Simulation summary

formula & symmetry & method & result & lab value \\
\hline
BaHgO2 & R-3m & PBEsol, with HSE06's band energies & weighted electron mobility μ(m*_DOS/me)^(3/2) 52 cm2/V·s; μe ∥ c in a uniaxial crystal 10 cm2/V·s & - \\
LiHo3Ge2O8F2 & C2/c & r²SCAN & max. principal κL (300 K, BTE, r2SCAN) 2.87 W/m·K & - \\
cesium hexafluoronickelate(IV) & Fm-3m & r²SCAN & mean atomic volume 19.6 Å³ per atom & - \\
Bi7O5F11 & C2 & r2SCAN with independent particles and HSE06's gap, where absorption reaches 1 per μm & photon energy at which the absorption coefficient reaches 1 μm⁻¹ 5.42 eV & - \\
TaVO5 & P212121 & r2SCAN+rVV10 & magnetic moment 0.00 Bohr magnetons per atom & - \\
ReO3-type aluminum fluoride & - & HSE06, without spin-orbit coupling & theoretical photodiode Eg 10.17 eV & - \\
Ag2CdGeTe3Se & Cm & r2SCAN+rVV10 & crystal density 5.94 g/cm^3; E_compound − E_competing phases 26 meV/atom; cohesive energy (E_coh) 2.93 eV atom⁻¹ & - \\
thallium bismuth selenide & R-3m & r2SCAN+rVV10 & bulk elastic modulus 43 GPa & bulk modulus = 35.1 GPa (powder, equation of state under pressure) \\